Computed values

compound & symmetry & case & theory & remark & result & lab value \\
\hline
CaTlSbBr2Cl4 & C2 & - & MVS & - & directional harmonic mean hole mass ⟨1/mh*⟩⁻¹ 1.360 m_e & - \\
ordered Ga₀.₅Al₀.₅P₀.₅Sb₀.₅ & I2₁2₁2₁, No. 24 & - & LDA & - & conduction-band effective mass 0.12 m_e & - \\
Hf4GaP & I422 & - & v2-sregTM & - & DOS near EF (about ±0.2 eV) 0.386 states/eV per atom & - \\
ordered Ag₂CdSiSe₀.₅S₃.₅ & Pm, No. 6 & - & MS-PBEl & - & conduction-band effective mass 0.21 m_e & - \\
HgMg₅S₂Se₂Te₂ & P1, No. 1 & - & PBEsol & - & θD from the mean sound velocity 210.6 K & - \\
thallium tetrafluoroaluminate (TlAlF₄) & P4/mmm, No. 123 & - & HSE06 & - & formation energy per atom -3.12 eV/atom & - \\
CsNO3 & Pmmn & - & r2SCAN & - & lowest optical phonon frequency at Γ (imaginary shown as negative) 42.97 cm^-1; orientationally averaged electronic relative permittivity εr,∞ 2.404; mean long-wavelength refractive index 1.551 & CsNO3 (hexagonal, P31): refractive index = 1.55 \\
B₂MgS₃Se & Cm, No. 8 & +1.5% isotropic strain within the (100) plane & r2SCAN & - & strain energy per atom 3.027 meV/atom; mean in-plane normal stress in the tension-positive convention 1.753 GPa & - \\
GeSi₂W₆ & P6̄2m, No. 189 & - & LDA & - & atomic volume 14.4 Å³/atom & - \\
InS₂Sb₃Se₂Te₂ & Cm, No. 8 & - & r²SCAN+D3(BJ) & - & average distance from the In site to its 4 nearest neighbors 2.716 angstrom & - \\
AsCdLuS & R3m, No. 160 & - & AM05 & - & directional harmonic mean hole mass ⟨1/mh*⟩⁻¹ 1.194 m_e & - \\
In₂N₃Sc & P3m1, No. 156 & +2% equibiaxial strain in (0001), other strain components zero & LAK & - & computed min. direct gap 1.190 eV & - \\
CdPb₃S₅Sn & R3m, No. 160 & - & r2SCAN & - & lowest optical phonon frequency at Γ (imaginary shown as negative) 25.85 cm^-1 & - \\
HgTe₃Zn₂ & P3m1, No. 156 & [11̄00], [112̄0] shear strain component = +1.2% & DD-PBE0 & - & computed band-gap energy 0.74 eV & - \\
ordered Ge₀.₃₇₅Si₀.₆₂₅ & R3m, No. 160 & - & HSE06 & - & computed min. direct gap 1.655 eV & - \\
CsTlSe & C2/m & - & PBEsol & - & computed band-gap energy 1.23 eV & - \\
O₆PdPt₂Sr & Cmmm, No. 65 & +4.5% isotropic strain within the (100) plane & PBEsol & without LO-TO splitting & highest optical phonon frequency at Γ 656 cm^-1 & - \\
alpha-tin monosulfide & Pnma, No. 62 & +2% isotropic strain within the (100) plane & LDA & - & atomic volume 23.6 Å³/atom & unstrained SnS (Pnma): volume = 24.19 Å³/atom (diffraction) \\
BGaLi₂Se₄ & I4̄, No. 82 & - & HSE06 & - & computed band-gap energy 3.48 eV & - \\
Ba₂MnO₆Te & Fm3̄m, No. 225 & -0.75% isotropic strain within the (001) plane & PBEsol & not the ground state; without LO-TO splitting & highest optical phonon frequency at Γ 556 cm^-1 & - \\
Be₂S₄TeZn₃ & R3m, No. 160 & - & PBEsol & - & conduction-band effective mass 0.21 m_e & - \\
FeCuN & P4/nmm & at 12 GPa & r²SCAN-L & doubtful & atomic volume 9.4 Å³/atom & - \\
PbS₄Sn₂Zn & Cm, No. 8 & -1.5% isotropic strain within the (100) plane & r²SCAN+SOC & - & strain energy per atom 1.772 meV/atom; mean in-plane normal stress in the tension-positive convention -0.749 GPa & - \\
CaCu2SiSe4 & I-42m & - & r2SCAN & - & low-frequency dielectric constant 10.3 & - \\